First-principles data

Compound; Symmetry; System; Method; Remark; Result; expt.
WSTe; P6̄m2; neutral W vacancy (V_W) (next to 6 Te), (0001) biaxial strain ε = -1.2%, 24-atom cell, relative to the pure elements; DFT (LDA); doubtful: it includes the strain energy of another functional's geometry; E_form 2.1 eV; -
alpha-TeO₂; -; (100)-oriented surface, 9.6-Å-thick slab; DFT-PBEsol; -; conduction band minimum below the vacuum level 3.0 eV; -
alpha-MoSi₂; -; -; DFT-PBE; -; density of electronic states g(E) within roughly 0.4 eV on either side of the Fermi level 0.130 states/eV per atom; -
RuIr₂NiSi₈; Pmmm; -; DFT-PBE; -; calculated energy band gap 0.0 eV; -
rock-salt LuBi; Fm3̄m; (001)-oriented surface, 9.2-Å-thick slab; DFT-PBEsol; -; density of electronic states g(E) within roughly 0.2 eV on either side of the Fermi level 0.149 states/eV per atom; -
zircon-type ZrSiO₄; -; (110)-oriented surface, 4.6-Å-thick slab; DFT-PBEsol; doubtful: it includes the strain energy of another functional's geometry; γ_surf 1.4 J m-2; -
tetragonal WSi₂; -; Mo-on-W substitution (Mo_W), 1-in-9 doping, with -2.4% equibiaxial strain parallel to (001); PET-OMAD-S (machine-learned potential); -; substitution energy E_sub -0.5 eV; -
brookite (TiO₂); -; -; DFT-PBEsol; -; calculated energy band gap 2.4 eV; band gap = 3.2 eV (brookite)
MoSTe; -; 2D sheet; DFT-PBEsol; doubtful; conduction band minimum below the vacuum level 3.5 eV; -
CoAg; P-6m2; (11-20) surface, 8.0 Å film; DFT-PBEsol; -; "avg. NN distance r_NN 2.436 angstrom; slab thickness d between the centres of the outermost atoms 7.099 angstrom; closest atom–atom distance 2.216 angstrom"; -
ordered Mg₀.₅Cd₀.₅S₀.₅Se₀.₅; P3m1; -; r2SCAN+D3(BJ)-ATM; -; "second-order elastic constant C44 14.91 GPa; Poisson's ratio (Voigt–Reuss–Hill average) 0.361; longitudinal sound velocity v_l (polycrystalline) 4.406 km/s; isotropic aggregate V_S 2.053 km/s; θ_D from the mean sound velocity 234.1 K"; -
HfCo₂Si; P4/mmm; -; DFT-PBEsol; -; "lattice constant a 2.786 angstrom; c-axis length 6.492 angstrom; mass per unit volume 10.69 g/cm³; avg. NN distance r_NN 2.467 angstrom; closest atom–atom distance 2.371 angstrom"; -
MoSe₂; P2₁/m; 2D sheet, 4L; SCAN; -; work function Φ 5.3 eV; MoSe2 (hexagonal monolayer, P63/mmc): work function = 4.35 eV (monolayer, film, 300 K, UPS)
BiInI₂Br₄; P1; 2D sheet, 2L; DFT (LDA); -; ionization potential 6.5 eV; -
B1 AlN; -; (110)-oriented surface, 17.2-Å-thick slab; DFT-PBEsol; -; γ_surf 3.4 J m-2; -
Sr₂Co₂O₅; P4/mmm; N-on-O substitution (N_O) (site 2 of 2), 20% N-doped; WC; doubtful; "density of electronic states g(E) within roughly 0.4 eV on either side of the Fermi level 0.609 states/eV per atom; spin polarization P close to the Fermi level -56.13 %"; -
In₂AlP₃; P3m1; neutral P vacancy (V_P) (next to 3 Al and 1 In), 24-atom host supercell; DFT-PBEsol; doubtful: the moment doesn't fit the electron count, so bands are partly filled on this k-mesh; "total spin magnetic moment of the cell 0.778 μ_B; maximum local spin moment 0.126 μ_B"; -
TlGaSe₂; I4/mcm; (100)-oriented surface, 3.9-Å-thick slab; DFT (LDA); -; ionization potential 5.7 eV; -
ordered Zr₀.₅Ti₀.₅GeSi; F222; -; PET-OMAD-S (machine-learned potential); -; mean atomic volume 16 Å³/atom; -
Si5C3Ge2; Cm; Bi substituting for Si (site 5 of 5), 1 in 15; PET-MAD-S 1.6 (machine-learned potential); -; substitution energy E_sub 2.8 eV; -
Hf₈C₅; R3̄m; Ti-on-Hf substitution (Ti_Hf) (3-fold site), 1 out of 16; DFT-PBE; -; substitution energy E_sub 0.1 eV; -
Ni2Ge; Pnma; -; DFT (LDA); doubtful: it includes the strain energy of another functional's geometry; formation energy -0.3 eV/atom; formation enthalpy = -26.3 kcal/mol (298 K)
PtAg3; Pm-3m; (111) surface, 4.6 Å film; DFT-PBE; doubtful: it includes the strain energy of another functional's geometry; γ_surf 0.9 J m-2; -
Sr₂CaMgF₈; I4/mmm; -; PET-MAD-S 1.6 (machine-learned potential); doubtful: the cell and its end members may not have kept one structure; mixing energy relative to SrCaF₄ and SrMgF₄ in the P4/mmm structure 4.415 meV atom⁻¹; -
Ga₆P₃Sb₂As; P1; Cd-on-Ga substitution (Cd_Ga) (site 1 of 3), 1 out of 18; r2SCAN+D4; doubtful: it includes the strain energy of another functional's geometry; substitution energy E_sub 1.1 eV; -
InSb; -; (10-10) film, about 12 Å thick, with As for the outermost Sb; DFT-r2SCAN; -; conduction band minimum below the vacuum level 4.2 eV; -
rock-salt CsCl; Fm3̄m; neutral Cl self-interstitial (Clᵢ), in the cesium-rich limit, using a cell of 32 atoms; DFT-PBEsol; -; E_form 5.3 eV; -
ordered Hf₀.₅Zr₀.₂₅Ti₀.₂₅Cl₄; P1; -; rev-vdW-DF2; -; formation energy -2.0 eV/atom; -
TiSiO₄; Imm2; -; DFT-PBEsol; -; "lattice constant a 5.613 angstrom; b 9.609 angstrom; c-axis length 9.374 angstrom; mass per unit volume 1.839 g/cm³; avg. NN distance r_NN 1.668 angstrom; closest atom–atom distance 1.620 angstrom"; -
AgSbSeTe; P3m1; (112̄0)-oriented surface, 8.5-Å-thick slab; HSE06@PBE; -; calculated minimum direct band gap 1.531 eV; -
K₆MnO₄; P6₃mc; Fe-on-Mn substitution (Fe_Mn), 1 out of 4; RPBE; doubtful: the moment doesn't fit the electron count, so bands are partly filled on this k-mesh; "total spin magnetic moment of the cell 19.11 μ_B; maximum local spin moment 4.151 μ_B"; -
Ga4B2P5Sb; P3m1; Zn substituting for Ga (site 2 of 4), 1 in 16; DFT-r2SCAN; doubtful: it includes the strain energy of another functional's geometry; substitution energy E_sub 0.2 eV; -